Simulation summary

V3CAs (space group Cmcm, No. 63), compare: mixture; RPBE; volume in RPBE 12.40 Å³ per atom; formation energy in RPBE -0.482 eV per atom [measured: volume = 12.21 Å³/atom (diffraction)]